DFT (r2SCAN) gives ordered RuAl0.75In2.25 [P1] (ε_biax = +2.4% in the (001) plane) a lattice constant a of 7.100 Å, a cell length b of 7.134 Å, a lattice parameter c of 6.845 Å, a crystal density of 7.283 g cm⁻³, an average nearest-neighbour interatomic distance of 2.628 Å and a minimum first-shell coordination distance d_min of In of 2.609 Å.

DFT (PBEsol) predicts that ordered CdS0.5Se0.25Te0.25 [Cm] has a lattice constant a of 15.80 Å, a cell length b of 4.289 Å, a lattice parameter c of 7.397 Å, a crystal density of 5.393 g cm⁻³, an average nearest-neighbour interatomic distance of 2.580 Å and an interaxial angle β in the conventional cell of 117.7 degrees.

DFT (r2SCAN) predicts that Al1 Cu1 Mg1 [P-62m] has a lattice constant a of 6.493 Å, a lattice parameter c of 3.975 Å, a crystal density of 3.942 g cm⁻³ and an average nearest-neighbour interatomic distance of 2.579 Å.

DFT (r2SCAN) gives Ag1 Ba2 Br6 Na1 [R3] (at 0.5 gigapascals) a lattice constant a of 7.774 Å, a lattice parameter c of 19.36 Å, a crystal density of 4.351 g cm⁻³, an average nearest-neighbour interatomic distance of 2.915 Å, a minimum first-shell coordination distance d_min of Ag of 2.829 Å and a maximum first-shell Ag–neighbour separation r_max of 2.921 Å.

DFT (r2SCAN) gives Cd3Hg3Se2Te4 [Cm] a lattice constant a of 16.82 Å, a cell length b of 4.548 Å, a lattice parameter c of 10.81 Å, a crystal density of 6.705 g cm⁻³, an average nearest-neighbour interatomic distance of 2.741 Å and an interaxial angle β in the conventional cell of 105.7 degrees.

DFT (r2SCAN) predicts that Hg2CdSeTe2 [Imm2] (at 3 GPa) has a lattice constant a of 4.485 Å, a cell length b of 4.480 Å, a lattice parameter c of 18.72 Å, a crystal density of 7.486 g cm⁻³, an average nearest-neighbour interatomic distance of 2.708 Å and a mean distance between the cadmium site and the 4 closest atoms of 2.701 Å.

Experiment gives Li1 O1 (hexagonal, P63/mmc) at ambient pressure a density of 2.31 g/cm³ (298 K). DFT (r2SCAN) gives Li1 O1 [P-6m2] (at 8 gigapascals) a lattice constant a of 3.009 Å, a lattice parameter c of 3.835 Å, a crystal density of 2.533 g cm⁻³, an average nearest-neighbour interatomic distance of 1.759 Å, a minimum first-shell coordination distance d_min of Li of 1.898 Å and a maximum first-shell Li–neighbour separation r_max of 2.086 Å.

DFT (r2SCAN) gives Cr1 Mo1 Ti1 [Imma] a lattice constant a of 4.945 Å, a cell length b of 5.153 Å, a lattice parameter c of 7.071 Å, a crystal density of 7.219 g cm⁻³ and an average nearest-neighbour interatomic distance of 2.632 Å.

hybrid DFT (HSE06) gives ordered Sr0.75Ca0.25Br2 [I4/mmm] a lattice constant a of 7.350 Å, a lattice parameter c of 14.70 Å, a crystal density of 3.942 g cm⁻³, an average nearest-neighbour interatomic distance of 3.149 Å, a minimum first-shell coordination distance d_min of Br of 3.133 Å and a maximum first-shell Br–neighbour separation r_max of 3.734 Å.

DFT (PBEsol) gives ordered Sn0.2Ge0.8S0.4Te0.6 [Cm] a lattice constant a of 7.267 Å, a cell length b of 4.073 Å, a lattice parameter c of 16.61 Å, a crystal density of 5.837 g cm⁻³, an average nearest-neighbour interatomic distance of 2.681 Å and an interaxial angle β in the conventional cell of 97.84 degrees.

hybrid DFT (HSE06) gives ordered PbSe0.5Te0.5 [C2/m] a lattice constant a of 14.89 Å, a cell length b of 4.484 Å, a lattice parameter c of 7.757 Å, a crystal density of 8.085 g cm⁻³, an average nearest-neighbour interatomic distance of 3.137 Å and an interaxial angle β in the conventional cell of 99.93 degrees.

DFT (r2SCAN) gives Mo1 Sn1 W1 [I4/mmm] a lattice constant a of 3.196 Å, a lattice parameter c of 21.94 Å, a crystal density of 11.81 g cm⁻³, an average nearest-neighbour interatomic distance of 2.737 Å, a minimum first-shell coordination distance d_min of Sn of 2.854 Å and a maximum first-shell Sn–neighbour separation r_max of 3.237 Å.

Experimentally, MgTiO3 (R3c) has a = 5.077, c = 13.716 Å (LiNbO3-type, quenched from 21 GPa and 1600 °C, measured at ambient pressure, powder X-ray diffraction). Experimentally, MgTiO3 (hexagonal, R-3) has a density of 3.85 g/cm³ (298 K). DFT (r2SCAN) gives lithium niobate-type MgTiO3 a lattice constant a of 5.069 Å, a lattice parameter c of 13.74 Å, a crystal density of 3.916 g cm⁻³, an average nearest-neighbour interatomic distance of 1.888 Å, a minimum first-shell coordination distance d_min of Mg of 2.045 Å and a maximum first-shell Mg–neighbour separation r_max of 2.138 Å.

In experiments on unstrained N2 Se1 Zr2 (P63/mmc), a = 3.64, c = 13.164 Å. hybrid DFT (HSE06) predicts that N2 Se1 Zr2 [P6_3/mmc] (ε_biax = +0.5% in the (0001) plane) has a lattice constant a of 3.656 Å, a lattice parameter c of 13.16 Å, a crystal density of 6.312 g cm⁻³, an average nearest-neighbour interatomic distance of 2.303 Å, a minimum first-shell coordination distance d_min of Zr of 2.152 Å and a maximum first-shell Zr–neighbour separation r_max of 2.153 Å.

DFT (r2SCAN) gives Au3 Ga1 [Pm-3m] a lattice constant a of 4.092 Å, a crystal density of 16.01 g cm⁻³, an average nearest-neighbour interatomic distance of 2.893 Å and an average distance from Au to its 12 nearest neighbors of 2.893 Å.

DFT (r2SCAN) gives Mg2Cd4S3Se3 [P3m1] (-1% biaxial strain in the (0001) plane) a lattice constant a of 4.166 Å, a lattice parameter c of 20.70 Å, a crystal density of 4.439 g cm⁻³, an average nearest-neighbour interatomic distance of 2.537 Å, a minimum first-shell coordination distance d_min of S of 2.450 Å and a maximum first-shell S–neighbour separation r_max of 2.549 Å.

DFT (PBEsol) gives In1 K1 Se1 [Cmcm] a lattice constant a of 3.993 Å, a cell length b of 17.70 Å, a lattice parameter c of 5.229 Å, a crystal density of 4.185 g cm⁻³ and an average nearest-neighbour interatomic distance of 2.930 Å.

DFT (r2SCAN) predicts that Ag2ZnSnTe4 [I-4] (+2.25% biaxial strain in the (001) plane) has a lattice constant a of 6.574 Å, a lattice parameter c of 12.08 Å, a crystal density of 5.792 g cm⁻³, an average nearest-neighbour interatomic distance of 2.717 Å, a minimum first-shell coordination distance d_min of Te of 2.661 Å and a maximum first-shell Te–neighbour separation r_max of 2.824 Å.

In experiments on unstrained HfO2 (phase not stated), the density is 10.01 g/cm³. DFT (r2SCAN) predicts that OII-HfO2 (-1% [010] uniaxial strain) has a lattice constant a of 5.555 Å, a cell length b of 3.284 Å, a lattice parameter c of 6.484 Å, a crystal density of 11.82 g cm⁻³, an average nearest-neighbour interatomic distance of 2.137 Å and a minimum first-shell coordination distance d_min of Hf of 2.121 Å.

DFT (r2SCAN) predicts that Fe4 W1 [Fmmm] has a lattice constant a of 4.128 Å, a cell length b of 4.129 Å, a lattice parameter c of 14.51 Å, a crystal density of 10.94 g cm⁻³, an average nearest-neighbour interatomic distance of 2.500 Å and an average distance from W to its 14 nearest neighbors of 2.723 Å.

DFT (r2SCAN) gives MgRu2B2 [P4/mbm] a lattice constant a of 6.073 Å, a lattice parameter c of 2.870 Å, a crystal density of 7.785 g cm⁻³ and an average nearest-neighbour interatomic distance of 2.189 Å.

DFT (r2SCAN) predicts that Al1 Cu2 Se4 Tl1 [I-4] has a lattice constant a of 5.735 Å, a lattice parameter c of 11.48 Å, a crystal density of 5.933 g cm⁻³, an average nearest-neighbour interatomic distance of 2.451 Å and an average distance from Se to its 4 nearest neighbors of 2.490 Å.

hybrid DFT (HSE06) gives Ca3 Se4 Sn1 [P4/mmm] (ε_biax = -2.4% in the (001) plane) a lattice constant a of 4.117 Å, a lattice parameter c of 12.07 Å, a crystal density of 4.504 g cm⁻³, an average nearest-neighbour interatomic distance of 2.911 Å, a minimum first-shell coordination distance d_min of Se of 2.911 Å and a maximum first-shell Se–neighbour separation r_max of 3.038 Å.

r2SCAN+D3(BJ) predicts that Ga3 Se2 Te1 [Cm] (ε_biax = -1% in the (001) plane) has a lattice constant a of 16.43 Å, a cell length b of 3.833 Å, a lattice parameter c of 12.28 Å, a crystal density of 5.228 g cm⁻³, an average nearest-neighbour interatomic distance of 2.468 Å and a minimum first-shell coordination distance d_min of Te of 2.619 Å.